Simulation summary

| formula | space group | system | experiment | theory | remark | result |
|---|---|---|---|---|---|---|
| Ni5CuFe2 | Pmmm | +1% equibiaxial strain in (001), other strain components zero | - | r2SCAN meta-GGA | - | magnetic moment per atom 1.23 μB per atom |
| titanium monosulphide (TiS) | P6_3/mmc | - | - | LDA (VWN) | - | average DOS within approximately ±0.2 eV of the Fermi level 0.579 states/eV per atom; mean Fermi speed 2.773 10⁵ m/s |
| hafnium(IV) carbide (HfC) | Fm-3m | lattice fixed to that of NbC | - | DFT (PBE) | - | calculated energy gap 0.00 eV |
| CsPbI2Br | Pmmm | started as P21/m | - | WC | - | calculated energy gap 1.97 eV |
| AlW3C2 | P6_3/mmc | -2.4% uniaxial strain parallel to [0001] | - | DFT (PBEsol) | - | average strain perpendicular to the loading direction 0.744 % |
| omega-zirconium | P6/mmm | - | a = 5.036, c = 3.109 Å (ω, 298 K, metastable, retained after high pressure), density = 6.59 g/cm³ (ω) | DFT-LDA | - | cell length a 4.926 Å; unit-cell parameter c 3.088 Å; mass per unit volume 7.004 g cm⁻³; average nearest-neighbor distance 2.925 Å |
| ordered GaSe0.625S0.375 | P3m1 | under biaxial strain of -4.5% in the (0001) plane | - | MACE-MPA-0+D3(BJ) (machine-learned potential) | - | cell volume per atom 22.1 Å³/atom |
| ZrO2 | P42/nmc | -1% uniaxial strain along [100] | ZrO2 (tetragonal, P42/nmc): refractive index = 2.05 (film, visible region, approximate); unstrained ZrO2 (tetragonal, P42/nmc): electronic permittivity = 4.9 (average over directions) | DFT (PBEsol) | - | softest optical mode frequency at q = 0 (negative if unstable) 101.2 cm^-1; direction-averaged optical dielectric constant 5.591; orientationally averaged refractive index in the long-wavelength limit 2.365 |
| Ga2AlAs2Sb | P3m1 | - | - | r2SCAN meta-GGA | - | incompressibility 67 GPa |
| Hf2GeNbO8 | Amm2 | lattice fixed to that of Hf2ZrNbO8 | - | DFT (PBEsol) | - | average nearest-neighbor distance 2.016 Å; average distance from the Ge site to its 8 nearest neighbors 2.271 Å |
| SnPbCs2Cl6 | P4/mmm | - | - | PET-MAD-S 1.6 (machine-learned potential) | - | GH 9.68 GPa; Young's modulus (Voigt–Reuss–Hill average) 25.65 GPa; elastic constant C11 51.41 GPa; elastic constant C12 11.03 GPa; elastic constant C13 10.71 GPa; elastic constant C33 51.81 GPa |
| tungsten(VI) sulfide (WS3) | Imma | under biaxial strain of +1% in the (010) plane | - | DFT (PBEsol) | - | cell volume per atom 19.1 Å³/atom |
| cubic boron nitride | - | - | highest zone-centre phonon = 1055 cm⁻¹ (zinc blende, UV Raman) | r2SCAN meta-GGA | without LO-TO splitting | maximum zone-center phonon frequency (no LO-TO splitting) 1043 cm^-1 |
| rutile manganous fluoride | - | - | band gap = 9.0 eV (rutile), ordered moment = 5 μB (rutile, for Mn) | HSE03 | - | calculated minimum direct band gap 4.628 eV; largest atomic spin magnetic moment 4.631 μ_B |
| B4N3P | Pmm2 | - | - | PBE+D3(BJ) | doubtful | directionally averaged hole effective mass (harmonic mean) 0.437 m₀ |
| GeSiS2Se2 | C2 | C2 order with 67% unlike pairs | - | optB88-vdW | - | calculated energy gap 1.51 eV |
| Sn5PbBa4O15 | P4/mmm | - | - | DFT (PBE) | doubtful: it includes the strain energy of another functional's geometry | formation enthalpy -1.96 eV/atom |
| HfNbSiGeO8 | Cm | - | - | MACE-MPA-0 (machine-learned potential) | - | formation enthalpy -2.61 eV/atom |
| MgPbSe2 | R-3m | - | - | SevenNet-0 (machine-learned potential) | - | elastic constant C44 32.29 GPa; νH 0.307; polycrystalline longitudinal sound velocity 3.888 km/s; transverse sound velocity vt of the polycrystalline aggregate 2.050 km/s; θD from the mean sound velocity 232.3 K |
| Al2ScN3 | P6_3mc | [1-100]–[11-20] shear strain: +2.25% | - | DFT (PBE) | - | calculated energy gap 3.25 eV |
| magnesium ferrite (MgFe2O4) | I4_1/amd | - | - | SCAN | - | calculated energy gap 0.86 eV |
| PdMn3K2O6 | R-3m | - | - | PBE+U | - | magnetic moment per atom 0.75 μB per atom |
| ordered Si0.5Sn0.5 | Imm2 | under biaxial strain of -1.2% in the (001) plane | - | MACE-MPA-0+D3(BJ) (machine-learned potential) | - | cell volume per atom 26.3 Å³/atom |
| NbAl2SrO6 | I-42m | - | - | r2SCAN meta-GGA | - | cell volume per atom 10.0 Å³/atom |